DFT results

cubic LuGa3 (Pm-3m, cubic) | BLYP | cell volume per atom 20.3 A^3/atom; vs expt.: volume 18.11 Å³/atom (diffraction)
rhombohedral YSc3GaN5 (R3m, rhombohedral) | PET-MAD-S 1.6 (machine-learned potential) | lowest optical phonon frequency at Γ (imaginary shown as negative) 87.07 cm-1
orthorhombic PbSnSSe (Pmm2, orthorhombic), shear strain of +3.6% between the [100] and [010] directions | PBEsol (remark: doubtful) | calculated band-gap energy 0.00 eV
monoclinic zirconium disulphide (P21/c, monoclinic), (010) in-plane biaxial strain of -0.8% | PBE0@PBE | calculated band-gap energy 2.12 eV; vs expt.: unstrained ZrS2 (1T, P-3m1): band gap 1.7 eV
Pb3Ti2SnO9 (Cm), +4.5% shear strain between [001] and [010] | optB86b-vdW (remark: doubtful) | electron band mass 1.22 mₑ
cubic red copper oxide (Pn-3m, cubic) | PBE | cell volume per atom 13.3 A^3/atom; vs expt.: volume 12.96 Å³/atom (diffraction)
monoclinic Tl3AsSe2S (Cm, monoclinic), external pressure of 8 GPa | PET-OMat-S (machine-learned potential) | cell volume per atom 24.0 A^3/atom
NbSnSe2Te2, 2D form | r2SCAN (remark: doubtful) | work function Φ 5.05 eV
NaTaO3 (P4/mbm), at 8 GPa | PBE | cell volume per atom 11.6 A^3/atom; vs expt.: NaTaO3 (Pnma) at ambient pressure: volume 11.74 Å³/atom (diffraction)
cubic Al3InAs4 (P-43m, cubic) | MS2 | calculated minimum direct band gap 1.822 eV
monoclinic Sn2GeSiO8 (Pm, monoclinic) | PBEsol | calculated band-gap energy 1.14 eV
Cd4ZnTe5 (R3m) | PBEsol | lowest optical phonon frequency at Γ (imaginary shown as negative) 22.52 cm-1
cubic W6GaAl (Pm-3, cubic), -1.2% [110] uniaxial strain | PBEsol | calculated band-gap energy 0.00 eV
rhombohedral MgHgS2 (R3m, rhombohedral) | PBE+D3 (remark: without LO-TO splitting) | highest Γ-point phonon frequency 343 cm-1
monoclinic Sn7ZnO8 (Cm, monoclinic), -2% [100] uniaxial strain | rev-vdW-DF2 | longest Sn–neighbour distance in the first coordination sphere 2.408 Å | average transverse strain 0.456 %
trigonal CdZnSSe (P3m1, trigonal), +3.6% [0001] uniaxial strain | LDA | calculated band-gap energy 0.26 eV; vs expt.: Cd0.5Zn0.5S0.5Se0.5 (wurtzite, P63mc): band gap 2.43 eV (film, 300 K, optical transmission)